Simulation summary

- molybdenum phosphide (MoP) [Pnma]: r²SCAN average volume per atom 14.5 Å³ per atom [measured: MoP (P-6m2): volume 14.35 Å³/atom (diffraction)]
- YMgIn [P63/mmc]: r²SCAN average volume per atom 25.1 Å³ per atom
- SrIrCl6 [C2/m]: r2SCAN+rVV10 average volume per atom 24.8 Å³ per atom
- LuIrH3 [Cmcm]: r²SCAN average volume per atom 9.6 Å³ per atom